First-principles data

| Crystal | Space group | System | Theory | Volume per atom [Å3/atom] | experiment |
|---|---|---|---|---|---|
| cotunnite-type CaH₂ | Pnma | - | r2SCAN | 11.8 | volume = 12.25 Å³/atom (150 K, diffraction) |
| tetragonal K₂ZnSiTe₄ | I4̄2m | - | r2SCAN | 32.2 | - |
| V6GeSi | Pm-3 | - | r2SCAN | 13.0 | - |
| rhombohedral YMoF₆ | R3̄ | - | r2SCAN | 18.2 | - |
| monoclinic RbFeP₂O₇ | P2₁/c | - | r²SCAN+U | 13.7 | volume = 13.55 Å³/atom (293 K, diffraction) |
| La2Mo4O15 | P-1 | no spin | r2SCAN | 15.8 | - |
| monoclinic Mg₄HgO₅ | C2/m | - | r2SCAN | 10.4 | - |
| Sr8Bi4O17 | Cm | - | r2SCAN | 16.4 | - |
| L12 MnNi₃ | - | - | r2SCAN | 11.2 | volume = 11.60 Å³/atom (diffraction) |
| trigonal BaSr₂MgSi₂O₈ | P3̄m1 | - | r2SCAN | 13.1 | - |
| orthorhombic MnFeB₂ | Pmc2₁ | - | r2SCAN | 8.3 | - |
| trigonal AgAlS₂ | P3m1 | - | r2SCAN | 18.4 | volume = 18.14 Å³/atom (diffraction) |